Calculated properties

| formula | symmetry | case | measured | theory | remark | result |
|---|---|---|---|---|---|---|
| Zr2MoN (zirconium molybdenum nitride) | P6_3/mmc, no. 194 | - | - | LDA | doubtful: it includes the strain energy of another functional's geometry | ΔEf -0.84 eV atom⁻¹ |
| hexagonal CdSe | - | - | hole mass 0.6 m_e | PBEsol | - | hole effective mass mh* harmonically averaged over directions 0.158 m0 |
| CsCl-type RuSi | - | - | - | PBEsol | without LO-TO splitting | top zone-centre optical mode 235 1/cm |
| CaNi2Si2 | I4/mmm | - | - | LDA | - | volume per atom 14.5 Å³ per atom |
| wurtzite CdS | - | at 3 gigapascals | CdS (wurtzite, P63mc) at ambient pressure: Debye temperature 220 K | PBEsol | - | Debye characteristic temperature from elastic data 199.4 K |
| VWC (vanadium tungsten carbide) | I-4m2, no. 119 | - | - | PBEsol | - | softest optical mode frequency at q = 0 (negative if unstable) 125.2 1/cm; ρph(300 K) in the ab plane 32.63 μΩ cm; phonon-induced electrical resistivity in the c direction at room temperature 117.7 μΩ cm; electron-phonon mass enhancement parameter λ 0.574; average distance an electron travels between collisions at room temperature 2.873 nm |
| A15 Nb3Sn | - | - | volume 18.33 Å³/atom (diffraction) | MS2 | - | volume per atom 18.3 Å³ per atom |
| TiMoN2 | P-6m2 | - | - | LDA | - | ΔEf -1.48 eV atom⁻¹ |
| AlIn3P4 (aluminum indium phosphide) | P-43m, no. 215 | - | - | PET-OMAD-S (machine-learned potential) | - | GH 31.90 GPa; E_Hill 82.89 GPa; highest Γ-point phonon frequency of the simulation cell 387.8 1/cm; enthalpy of mixing ΔH_mix from the F-43m end members InP and AlP 8.503 meV per atom; νH 0.299; Vickers hardness HV from an empirical formula 4.817 GPa |
| YLi2B2C | I4/mmm | - | - | PBEsol | without LO-TO splitting | top zone-centre optical mode 1404 1/cm |
| epsilon-TiH2 | I4/mmm, no. 139 | at 6 gigapascals | TiH2 (I4/mmm) at ambient pressure: volume 7.25 Å³/atom (diffraction) | PBEsol | - | volume per atom 6.7 Å³ per atom |
| TiHfC2 (titanium hafnium carbide) | P4/mmm, no. 123 | - | - | PET-OMAD-S (machine-learned potential) | - | GH 159.7 GPa; E_Hill 394.5 GPa; elastic tensor component C11 456.1 GPa; elastic tensor component C12 183.9 GPa; elastic tensor component C13 105.0 GPa; elastic tensor component C33 532.4 GPa |